Within r2SCAN with independent particles and r2SCAN's gap, where absorption reaches 1 per μm, wurtzite BeO [P6_3mc] (based on the r2SCAN crystal structure) is found to have a theoretical Eg^opt of 8.58 eV. As measured, it has a band gap of 10.6 eV (wurtzite).
Hg3AsS4Cl [P63mc] was studied in DFT-HSE06, where its V/N equals 26 Å3/atom.